DFT results

[DFT-PBEsol] ZnGeN₂ (zinc germanium nitride) (P3m1, trigonal): density = 5.981 g/cm³, mean distance to the nearest neighbour = 1.874 Å, lattice constant a = 3.172 Å, lattice constant c = 5.289 Å, mean distance from the Zn site to its 4 nearest neighbours = 1.990 Å
[DFT-PBE] Na3TaNb2O9 (P-3m1), +3% biaxial strain in the (0001) plane, other dimensions held: theoretical band gap = 1.62 eV
[optB88-vdW] Hf₂CS₂ (I4/mmm, tetragonal) (remark: doubtful: it includes the strain energy of another functional's geometry): formation energy = -1.07 eV/atom
[LAK] Al₂Cu₂Rh (R3m, rhombohedral), keeping the NiCu₂Al₂ lattice: density of states within about 0.2 eV of the Fermi level = 0.403 states/eV per atom
[Stillinger-Weber (force field)] hexagonal gallium nitride, -0.5% (0001) biaxial strain: volume = 11.4 Å³/atom; vs experiment: unstrained GaN (P63mc): volume 11.52 Å³/atom (diffraction)
[DFT-PBE] InAgCa₂O₄ (P4/mmm, tetragonal): density = 4.356 g/cm³, mean distance to the nearest neighbour = 2.176 Å, lattice constant a = 4.052 Å, lattice constant c = 8.518 Å, mean distance from the Ca site to its 8 nearest neighbours = 2.774 Å
[LAK] NaBiCl₄ (sodium tetrachlorobismuthate), 2D slab, +4% equibiaxial in-plane strain: ionization energy = 7.87 eV
[LAK] GeSi5N8 (Pm): hole mass (harmonic mean over directions) = 1.103 m_e
[DFT-PBEsol] phenacite-type germanium nitride, +1.2% (0001) biaxial strain: strain normal to the (0001) plane = -0.555 %
[MACE-MPA-0 (machine-learned potential)] GaInCu₂O₄ (P3̄m1, trigonal), -1.2% (0001) biaxial strain (remark: without LO-TO splitting): highest zone-center phonon frequency = 660 cm-1
[GW (G₀W₀@PBE)] halite (sodium chloride), at p = 4 GPa: theoretical band gap = 8.61 eV; vs experiment: NaCl (NaCl structure, Fm-3m) at ambient pressure: band gap 8.61 eV
[DFT-PBEsol] CdYTlN₂ (Pmm2, orthorhombic): theoretical band gap = 0.00 eV
[CHGNet 0.3.0 (machine-learned potential)] magnetite (iron(II,III) oxide) (remark: not the ground state): volume = 11.1 Å³/atom; vs experiment: volume 10.50 Å³/atom (diffraction)
[DFT (r2SCAN)] CaC2-type barium peroxide, under uniaxial strain of +3% in the [110] direction: volume = 16.9 Å³/atom; vs experiment: unstrained BaO2 (I4/mmm): volume 16.52 Å³/atom (diffraction)
[SevenNet-l3i5+D3(BJ) (machine-learned potential)] HfGeSi₄N₈ (Pm, monoclinic) (remark: without LO-TO splitting): highest zone-center phonon frequency = 1029 cm-1
[DFT-PBE] NbTaLiAgO₆ (R3, rhombohedral): density = 6.724 g/cm³, mean distance to the nearest neighbour = 1.980 Å, lattice constant a = 5.430 Å, lattice constant c = 14.06 Å, mean distance from the Ag site to its 6 nearest neighbours = 2.550 Å